Computed values

| crystal | space group | system | theory | remark | volume [Å³/atom] | experiment |
|---|---|---|---|---|---|---|
| O6RuSr2Ti | #87 | - | DFT (PBE) | - | 12.3 | - |
| CdMgO3Zn | #156 | -1% biaxial strain in the (0001) plane | DFT (PBEsol) | - | 10.5 | - |
| O2Sn | #227 | - | revPBE | - | 29.8 | O2Sn (P42/mnm): volume 11.92 Å³/atom (diffraction) |
| Cl6CuInRb2 | #225 | - | PET-OMAD-S (machine-learned potential) | - | 25.0 | - |
| BaCuO4Ti | #107 | at 8 GPa | CHGNet 0.3.0 (machine-learned potential) | - | 12.4 | - |
| ordered Sn0.75Si0.25SSe | #164 | - | rev-vdW-DF2 | - | 23.3 | - |
| O5Ta2 | #65 | started as Cmmm | DFT (PBEsol) | - | 13.8 | O5Ta2 (Pmmm): volume 12.73 Å³/atom (diffraction) |
| Mn6AlSi | Pm-3 | - | DFT (PBE) | - | 11.2 | - |
| Hg2LaMg | #225 | +1% uniaxial strain along [110] | PET-OMat-S (machine-learned potential) | - | 25.8 | - |
| CdMg2O3 | #71 | +3% biaxial strain in the (001) plane | optB88-vdW | - | 11.6 | - |
| t-O2Zr | - | +1.5% biaxial strain in the (001) plane | DFT (PBE) | - | 11.8 | unstrained O2Zr (P42/nmc): volume 11.16 Å³/atom (diffraction) |
| stishovite (SiO2) | P42/mnm | at 2.5 GPa | DFT (PBE) | - | 7.9 | SiO2 (P42/mnm) at ambient pressure: volume 7.77 Å³/atom (diffraction) |
| CuIn | P3m1 | - | DFT (PBE) | - | 19.0 | - |
| ordered Hf0.5Ti0.5IrSi2 | #6 | +1% biaxial strain in the (001) plane | PET-MAD-S 1.6 (machine-learned potential) | - | 15.0 | - |
| CsF5RbV | #63 | - | PBE+U | - | 20.4 | - |
| ordered Sn0.5Ge0.25Si0.25O2 | #35 | -1.5% uniaxial strain along [001] | DFT (PBEsol) | - | 10.3 | - |
| Al7As2N2P3 | #8 | at 3 GPa | DFT (LDA) | - | 16.6 | - |
| rock-salt CrN | #225 | - | DFT (PBEsol) | not the ground state | 8.3 | volume 8.92 Å³/atom (diffraction) |
| W2PtAl5 | P4/mmm | - | MACE-MPA-0 (machine-learned potential) | - | 15.1 | - |
| cubic perovskite NaNbO3 | - | - | DFT (PBEsol) | - | 12.3 | volume 12.24 Å³/atom (diffraction) |
| ordered Si0.5Ge2.5N4 | #6 | +0.75% uniaxial strain along [001] | r²SCAN+D3(BJ)-ATM | - | 12.0 | - |
| HfVO4 | P21/c | +0.8% uniaxial strain along [010] | DFT (PBEsol) | - | 11.0 | - |
| Al3AsPSb | #156 | - | DFT (PBEsol) | - | 24.1 | - |
| InTe | Fm-3m | - | PET-OMat-S (machine-learned potential) | - | 31.1 | volume 29.22 Å³/atom (diffraction) |